{"formula": "Ta3W4Ag", "sg": "Pm", "case": "at 15 GPa", "xc": "GGA-PBE", "cell volume per atom [Å³ per atom]": 16.1}
{"formula": "Cu1 In1 O2", "sg": "R3m", "case": "uniaxial strain ∥ [11-20]: -1.5%", "xc": "GGA-PBE", "cell volume per atom [Å³ per atom]": 14.2, "experiment": "unstrained Cu1 In1 O2 (R-3m): volume = 13.60 Å³/atom (diffraction)"}
{"formula": "rock-salt LaSe", "sg": "Fm-3m", "xc": "GGA-PBE", "cell volume per atom [Å³ per atom]": 28.5, "experiment": "volume = 27.60 Å³/atom (diffraction)"}
{"formula": "Ge2 Pb3 Te5", "sg": "R-3m", "xc": "PET-OMat-S (machine-learned potential)", "cell volume per atom [Å³ per atom]": 31.9}
{"formula": "HfZrTi2O8", "sg": "P-4m2", "case": "-0.8% biaxial strain in the (110) plane", "xc": "AM05", "cell volume per atom [Å³ per atom]": 12.7}
{"formula": "ordered In0.5AlGa0.5S3", "sg": "R3", "case": "ε_biax = +3.6% in the (11-20) plane", "xc": "DFT-LDA", "cell volume per atom [Å³ per atom]": 18.8}
{"formula": "Sr2HfNbO6", "sg": "P4/mmm", "xc": "DFT-LDA", "cell volume per atom [Å³ per atom]": 13.1}
{"formula": "MgTi11Si8", "sg": "P4/m", "case": "-1.6% biaxial strain in the (001) plane", "xc": "PET-MAD-S 1.6 (machine-learned potential)", "cell volume per atom [Å³ per atom]": 15.1}